DFT results

Crystal & Symmetry & Case & Theory & Remark & Computed band-gap energy [eV] & experimental value \\
\hline
NiCo2MoSi5 & Cm & - & DFT (PBEsol) & - & 0.0 & - \\
Ba2ScTaO6 & P4/mmm & -1% uniaxial strain along [001] & PBE0 & - & 3.1 & unstrained Ba2ScTaO6 (Fm-3m): band gap 4.66 eV (powder, diffuse reflectance) \\
ordered Ba0.5Sr0.5TiO3 & P4mm & under biaxial strain of +0.8% in the (001) plane & DFT (PBEsol) & - & 1.8 & Ba0.5Sr0.5TiO3 (alloy, Pm-3m): optical gap 3.2 eV (film, spin-coated at 8000 rpm on Si, annealed at 850 C, Tauc plot from reflectance) \\
BiSb3S2Se2Te2 & Pm & -2.4% [100] uniaxial strain & HSE06+D3 & - & 0.7 & - \\
PtPdY4N4 & Cmmm & - & r2SCAN meta-GGA & - & 0.0 & - \\
La2PdAs2 & P63/mmc & at 1 GPa & WC & - & 0.0 & - \\
FeScNa2O4 & P2/m & - & optB88-vdW & - & 0.2 & - \\
CrTi2CN2 & Fmm2 & at a pressure of 8 GPa & N12-SX & - & 0.0 & - \\
GaMo2C & P-6m2 & - & HSE06 hybrid DFT & - & 0.0 & GaMo2C (MAX phase): band gap 0 eV (a metal, no gap) \\
Ga2CaGeO6 & R-3 & - & DFT-LDA & - & 3.6 & - \\
BaRuO4 & I41/a & - & MS1 & not the ground state & 0.8 & - \\
ErYbLi2F8 & I-4 & - & HSE06 hybrid DFT & 4f levels left out & 8.0 & - \\
HgPb3SSe3 & Pm & - & LMBJ & - & 1.1 & - \\
ordered ScIr2Sn0.5Ge0.5 & P4/nmm & - & HISS & - & 0.0 & - \\
VMgPO6 & Cm & - & B3PW91 & - & 4.2 & - \\
W5Ti4 & P-3m1 & under biaxial strain of +2% in the (10-10) plane & HSE06 hybrid DFT & - & 0.0 & - \\